First-principles data

Compound, Symmetry, System, measured, Theory, Remark, Result
HfGeS, P4/nmm, -, volume = 17.25 Å³/atom (diffraction), r²SCAN+rVV10, -, volume 17 Å³/atom
YOs₂B₂, Fddd, (111) slab, -, r²SCAN, -, adsorption energy of N by the try's functional -1.33 eV
Lu5Ni2Sn, I4/mcm, interstitial H, -, r²SCAN, -, binding energy of one added H atom 1.16 eV; volume that one added H atom takes up -0.9 Å³; change of the cell's net moment with one H atom added 0.00 μB
BC₂N, Amm2, -, BC2N (phase not stated): band gap = 2.0 eV, HSE06, -, calculated band gap 1.6 eV
LaCuS2, R-3m, -, "LaCuS2 (monoclinic, P21/c): density = 5.3 g/cm³ (single crystal, X-ray density)", r²SCAN+rVV10, -, density 3.79 g/cm³; energy above competing phases 212 meV/atom; cohesive energy 5.13 eV/atom
KMoO₂(PO₄), Fddd, -, -, r²SCAN, -, net moment 0.0 μB/atom
CsLuMgSe₃, Cmcm, -, -, r²SCAN+rVV10, -, volume 30 Å³/atom
CsK₅(IO₃)₆, P1, no spin, -, r²SCAN, -, energy of formation -1.0 eV/atom
LaCo₂B₂C, I4/mmm, "(112) slab, no spin", -, r²SCAN, -, surface energy 1.6 J/m2
LiMo₂Ni₇, C2/m, -, -, r²SCAN, -, energy of formation 0.0 eV/atom
Ca₅La₂Ag₄Si₄, Immm, -, -, "a learned potential, on a structure that the potential relaxed and DFT didn't", -, "volume by a learned potential, on a structure that it relaxed and DFT didn't 24.79 Å³ per atom; formation energy by a learned potential, on a structure that it relaxed and DFT didn't -0.431 eV per atom; energy above rivals by a learned potential, on a structure that it relaxed and DFT didn't 52 meV per atom"
InPS₄, I4̄, (112) slab, -, r²SCAN+rVV10, -, surface energy 0.5 J/m2
LiPbP₃O₉, P1̄, -, -, HSE06, -, calculated least direct gap 6.39 eV; density 4.08 g/cm³
BiRhS, P2₁3, (110) slab, -, r²SCAN+rVV10, -, surface energy 1.3 J/m2
Er₂CdS₄, Fd3̄m, -, band gap = 1.8 eV (spinel), HSE06, 4f levels left out, calculated least direct gap 2.01 eV
LiScO₂, I4₁/amd, H interstitial (Hᵢ), -, r²SCAN, -, volume that one added H atom takes up -0.2 Å³; change of the cell's net moment with one H atom added 0.00 μB
Pt2Te3, Pmmn, -, -, r²SCAN+D4, -, density 8.94 g/cm³; energy above competing phases 219 meV/atom; states at Fermi level 0.24 per eV per atom
MgZnO2, P3m1, -, -, r²SCAN, -, density 4.28 g/cm³; energy above competing phases 53 meV/atom; cohesive energy 4.47 eV/atom
VPS, Immm, (103) surface, -, PBE, -, work function 4.7 eV
AlSbO₄, Pnc2, (111) slab, -, r²SCAN+rVV10, may be polar, surface energy 2.0 J/m2
Ta₂CS₂, R3m, -, -, r²SCAN+rVV10, -, energy of formation -0.8 eV/atom
Ba₅Ta₂O₁₀, Pm, -, -, r²SCAN, -, energy of formation -3.1 eV/atom
La₂In, P6₃/mmc, no spin, -, r²SCAN+rVV10, -, volume 32 Å³/atom
SrOsO₅, P2₁/c, -, -, r²SCAN+rVV10, -, density 5.88 g/cm³; energy above competing phases 27 meV/atom; cohesive energy 5.27 eV/atom